Simulation summary

Calculations on the neutral gallium vacancy in InGaPSb in R3m (-0.75% biaxial strain in the (0001) plane of the ordered structure, 28-atom supercell) with DFT-PBEsol (remark: doubtful) yield a net μ$_{spin}$ per cell of 0.187 Bohr magnetons and a maximum local spin moment of 0.020 Bohr magnetons.

Calculations on a sheet of ordered GeSe$_{0.5}$S$_{0.5}$ with DFT-PBE yield a CBM depth below vacuum of 3.36 eV.

With DFT-HSE06, we obtain for a (0001) slab of β-germanium nitride (4.7 Å thick) an ionization potential of 6.82 eV.

Calculations on the (10-10) surface of wurtzite ZnO in P63mc (8.5 Å film) with DFT-r2SCAN yield a CBM depth below vacuum of 4.51 eV. When it is measured, the electron affinity is 4.6 eV (single crystal, (10-10) face, sputtered and annealed, extrapolated to time zero after annealing, ARUPS).

Calculations on Mo4SSe7 in P3m1 with r2SCAN+D3(BJ) yield a unit-cell parameter a of 3.285 angstrom and a lattice parameter c of 25.84 angstrom.

With DFT-r2SCAN, we obtain for a tantalum atom occupying a tungsten lattice site in ordered W$_{0.5}$Mo$_{0.5}$Se$_{2}$ in P$\bar{6}$m2 (1 of 4 replaced) (remark: doubtful: it includes the strain energy of another functional's geometry) a substitution energy of -0.82 eV.

Calculations on a neutral S-on-W antisite (next to 6 Se) in W2SSe3 in Pmn21 (24-atom cell, from the pure elements) with optB88-vdW (remark: doubtful: it includes the strain energy of another functional's geometry) yield a formation enthalpy of 4.57 eV.

With DFT-PBE, we obtain for the (001) surface of GaAl2 in I4/mmm (11.7 Å film) (remark: doubtful) a near-Fermi-level density of states (DOS, window half-width ≈ 0.2 eV) of 0.391 states/eV per atom.

Calculations on a (100) slab of ordered Mg$_{0.5}$Zn$_{0.5}$F$_{2}$ in P$\bar{4}$2$_{1}$m (4.7 Å thick) with DFT (LDA) (remark: doubtful: it includes the strain energy of another functional's geometry) yield an E$_{surf}$ of 0.85 J/m^2.

Calculations on ordered W$_{0.75}$Mo$_{0.25}$Si$_{2}$ in Cmmm with PET-OMAD-S (machine-learned potential) yield a heat of formation of -0.48 eV per atom.

With DFT-PBE, we obtain for chalcopyrite magnesium silicon phosphide in I$\bar{4}$2d a calculated bandgap of 1.37 eV. Measurements on it find a band gap of 2.34 eV (chalcopyrite, UV-vis-NIR transmittance).

Calculations on A-lanthanum oxide with MACE-MPA-0+D3(BJ) (machine-learned potential) yield a heat of formation of -3.68 eV per atom. Experimentally, it has a formation enthalpy of -428.7 kcal/mol (hexagonal, 298.15 K).

With DFT-PBEsol, we obtain for a (001) slab of rock-salt nickel hydride (7.4 Å thick) (remark: doubtful) a near-Fermi-level density of states (DOS, window half-width ≈ 0.2 eV) of 0.537 states/eV per atom.

With DFT-r2SCAN, we obtain for a (110) slab of CsCl-type thallium iodide in Pm$\bar{3}$m (5.9 Å thick) a mean distance to the closest neighbouring atom of 3.452 angstrom, a slab thickness between the outermost nuclei of 2.940 angstrom and a minimum atomic pair distance r$_{min}$ of 3.452 angstrom.

With DFT-PBEsol, we obtain for SnSb (tin antimonide) in P4/mmm (remark: doubtful) an average Fermi velocity of 11.71 10⁵ m/s.

With DFT-PBE, we obtain for a (11$\bar{2}$0) slab of lonsdaleite germanium (slab thickness 6.0 Å, H-passivated) (remark: doubtful: it includes the strain energy of another functional's geometry) an excess energy per unit surface area vs. the bulk and free H$_{2}$ molecules of 0.227 J/m^2.